First-principles data

Formula	Space group	Case	experiment	Theory	Remark	Volume [Å3/atom]
I5Sb	P-1, No. 2	P = 6 GPa	-	rev-vdW-DF2	-	32
CoRuAl	P3m1	-	-	HSE06	doubtful	14
antiperovskite Ba3SnO	Pm-3m	at 4 GPa	Ba3SnO (Pm-3m) at ambient pressure: volume 32.34 Å³/atom (diffraction)	PBEsol+D3(BJ)	-	28
In2Ni3PtZr2	P-4m2, No. 115	-	-	SevenNet-0 (machine-learned potential)	doubtful: it relaxed to a cell whose proportions differ from the given one's by over 8%	16
AlF6Sb	R-3, No. 148	-	-	GGA-PBEsol	-	14
LaNiAs2	P4/nmm	+1% biaxial strain in the (001) plane	-	PET-MAD-S 1.6 (machine-learned potential)	-	20
Co5IrSc6	Cmmm, No. 65	+3% uniaxial deformation along [001]	-	SevenNet-0 (machine-learned potential)	-	16
Pb2ZrSnO6	Pm	+1.5% biaxial strain in the (001) plane	-	GGA-PBEsol	-	14